Simulation summary

According to PBE, N substituting for O (site 2 of 2) in SiO2 (space group P6322) (1 in 24) has a lattice constant a of 5.102 Å, a unit-cell parameter c of 8.682 Å, an average nearest-neighbor distance at the 2-coordinate dopant site of 1.687 Å and a volume change per atom of 0.668 %.

At the PBEsol level, a W dopant on a Mo site (W_Mo) in MoN (space group Amm2) (-3% biaxial strain in the (10-10) plane, 1/16 doping) shows a lattice constant a of 2.741 Å, a unit-cell parameter b of 2.759 Å, a unit-cell parameter c of 5.037 Å, an average nearest-neighbor distance at the 6-coordinate dopant site of 2.116 Å and a volume change per atom of 0.070 %.

At the PBEsol level, a Sn dopant on a P site (Sn_P) (site 2 of 3) in As3Ga5InP3 (space group Pm) (substituted fraction x = 1/6) shows a lattice constant a of 5.642 Å, a unit-cell parameter b of 4.015 Å, a unit-cell parameter c of 12.10 Å, an average nearest-neighbor distance at the 4-coordinate dopant site of 2.573 Å and a volume change per atom of 3.072 %.

In experiments on CdO6V2 (C2/m), a = 9.359, b = 3.568, c = 6.98 Å (crystal structure determination, on the paper's own axes) and the density is 4280 kg/m³. At the PBEsol level, brannerite-type CdO6V2 shows a lattice constant a of 9.387 Å, a unit-cell parameter b of 3.542 Å, a unit-cell parameter c of 6.953 Å, a calculated density of 4.855 g/cm^3, an average distance from each atom to its closest neighbor of 1.784 Å and a conventional unit cell angle β of 113.4 deg.

According to PBE, Mg7N6Si (space group Ibam) has a lattice constant a of 5.490 Å, a unit-cell parameter b of 10.28 Å, a unit-cell parameter c of 11.49 Å, a calculated density of 2.891 g/cm^3, an average distance from each atom to its closest neighbor of 1.987 Å and a mean bond length at the Si site for 4-fold coordination of 1.763 Å.

At the r2SCAN level, a two-dimensional (2D) nanosheet of ordered GaTe0.5S0.5 shows a lattice constant a of 3.852 Å, an average distance from each atom to its closest neighbor of 2.470 Å, a thickness between the outermost atoms of 4.746 Å and a mean bond length at the S site for 3-fold coordination of 2.418 Å.

At the PBEsol level, a film with its surfaces parallel to the (100) planes of Ag3Sn (with a thickness of about 7 Å) shows a lattice constant a of 5.146 Å, a unit-cell parameter b of 5.918 Å, an average distance from each atom to its closest neighbor of 2.912 Å and a thickness between the outermost atoms of 4.998 Å.

At the PBE level, Ni2AlAs (space group Pmn21) (under -0.8% of biaxial strain in the (001) plane (on the ordered crystal's own axes)) shows a lattice constant a of 3.483 Å, a unit-cell parameter b of 5.350 Å and a unit-cell parameter c of 5.785 Å.

When CdSb (Pbca) is measured, a = 6.47 Å (300 K, on the paper's own axes) and the density is 6.92 g/cm³ (orthorhombic). At the PBE level, CdSb (space group Pbca) shows a lattice constant a of 6.596 Å, a unit-cell parameter b of 8.412 Å, a unit-cell parameter c of 8.717 Å, a calculated density of 6.432 g/cm^3, an average distance from each atom to its closest neighbor of 2.854 Å and a smallest interatomic separation of 2.854 Å.

At the r2SCAN level, ordered Sn0.25Si0.75O2 (space group C2/m) shows a lattice constant a of 8.560 Å, a unit-cell parameter b of 5.655 Å and a unit-cell parameter c of 4.346 Å.

At the PBE level, ordered PdGe0.5Si0.5 (space group Pmc21) shows a lattice constant a of 3.504 Å, a unit-cell parameter b of 6.279 Å and a unit-cell parameter c of 5.754 Å.

According to PBEsol, a Fe dopant on a Ru site (Fe_Ru) in Ru2SiZn (space group P4/mmm) (6.25% Fe-doped) has a lattice constant a of 2.904 Å, a unit-cell parameter c of 6.019 Å, an average nearest-neighbor distance at the 13-coordinate dopant site of 2.658 Å and a volume change per atom of -0.251 %.